Simulation summary

When unstrained TiO2 (anatase, I41/amd) is measured, a = 3.785, c = 9.514 Å and the density is 3.9 g/cm³ (specific gravity). PBE predicts that titanium dioxide (anatase) (-1.2% biaxial strain in the (001) plane) has a cell length a of 3.757 angstrom, a cell parameter along the c axis of 9.894 angstrom, a crystal density of 3.798 g/cm^3, an average nearest-neighbor distance of 1.932 angstrom, a shortest center-to-vertex distance in the Ti coordination polyhedron of 1.932 angstrom and a longest Ti bond length in the first coordination shell of 2.020 angstrom.

PBE predicts that orthorhombic Fe₃Pt₂Re₃ [Amm2] (-1.5% uniaxial strain along [001]) has a net spin moment of 0.47 μB/atom.

revTPSS gives Hf2SnGeO8 [P2] an average electron effective mass of 0.48 m_e.

PBEsol predicts that InHF2 [P4/mmm] (-2.4% biaxial strain in the (001) plane) has a direction-averaged hole mass m_h (harmonic mean) of 0.555 m_e, a ΔE vs. the undeformed cell of 15.86 meV/atom and a half-trace of the in-plane stress tensor (compression negative) of -6.811 GPa.

When PbSnO3 (Fd-3m) is measured, the volume is 15.39 Å³/atom (diffraction). r²SCAN gives cubic perovskite lead metastannate an atomic volume of 13.5 Å3/atom.

As measured, Co (cubic close-packed (fcc), nanocrystalline, Fm-3m) has an ordered moment of 1.8 μB (film, 21.6 nm, for Co, 300 K, SQUID magnetometry). LDA gives fcc cobalt an average DOS within approximately ±0.2 eV of the Fermi level of 1.160 states/eV per atom, a Fermi-surface average of v_F of 3.680 10⁵ m/s, a spin polarisation of the electronic states near the Fermi level of -66.71 % and a maximum spin magnetic moment on a single atom of 1.610 μ_B.

r²SCAN+rVV10 predicts that cubic ordered Zn₀.₂₅Cd₀.₇₅O [P-43m] (+0.5% biaxial strain in the (001) plane) has a ΔE vs. the undeformed cell of 0.087 meV/atom and a half-trace of the in-plane stress tensor (compression negative) of 0.196 GPa.

PBEsol predicts that orthorhombic scandium tantalate [Cmmm] has a cell length a of 6.660 angstrom, a lattice parameter b of 6.852 angstrom, a cell parameter along the c axis of 3.112 angstrom, a crystal density of 6.780 g/cm^3, an average nearest-neighbor distance of 1.997 angstrom and a shortest center-to-vertex distance in the Sc coordination polyhedron of 2.074 angstrom.